Computed values

Formula, Symmetry, Case, experiment, Theory, Remark, Result
rhombohedral BaSrF2, "R-3m, rhombohedral", (0001)-plane biaxial strain: +1.5%, -, BLYP, without LO-TO splitting, top optical phonon 274 cm⁻¹
cubic TiV2Ru, "F-43m, cubic", 3 GPa, -, HSE06, -, volume 13.4 Å³ per atom
W4Pt, R-3m, -, -, GGA-PBEsol, -, energy of formation 0.15 eV per atom
tetragonal BaCuSn3, "I4mm, tetragonal", -, -, GGA-PBEsol, -, lowest optical phonon at the zone centre (negative if imaginary) 66.61 cm⁻¹; resistivity from phonons at 300 K (in the basal plane) 12.30 μΩ cm; resistivity from phonons at 300 K (along c) 75.92 μΩ cm; electron-phonon coupling constant λ 0.306; electrons' mean free path at 300 K 13.17 nm
CuAu-type InGaP2, -, -, -, r²SCAN, -, lattice thermal conductivity across the c axis at 300 K 65.85 W/(m K); lattice thermal conductivity along the c axis at 300 K 56.89 W/(m K)
orthorhombic Ca2MgSbBi, "Cmc21, orthorhombic", -, -, r²SCAN, -, mean electron mass 0.31 electron masses
tetragonal Ta3S2, "I4/mmm, tetragonal", -, -, HSE06, -, theoretical band gap 0.00 eV
trigonal HfTi2In3, "P-3m1, trigonal", -, -, HSE06, -, theoretical band gap 0.00 eV
rhombohedral Cu3Co, "R-3m, rhombohedral", -, -, HSE12s, -, theoretical band gap 0.00 eV
triclinic AuO2F6, "P-1, triclinic", 4 GPa, AuO2F6 (P-1) at ambient pressure: volume = 13.06 Å³/atom (diffraction), HSE06+D3(BJ), -, volume 11.8 Å³ per atom
tetragonal CoAl4, "I4/m, tetragonal", -, -, mBEEF, -, density of states within about 0.2 eV of the Fermi level 0.413 states/eV per atom
orthorhombic BaSrAg4Ge2Si2, "Amm2, orthorhombic", "(001)-plane biaxial strain: +4.5%, cell clamped out of plane", -, SevenNet-l3i5 (machine-learned potential), without LO-TO splitting, top optical phonon 291 cm⁻¹